DFT results

- trigonal CuScS2 [P3m1]: HSE06 hybrid DFT volume per atom 18 Å3/atom [expt.: volume = 18.40 Å³/atom (diffraction)]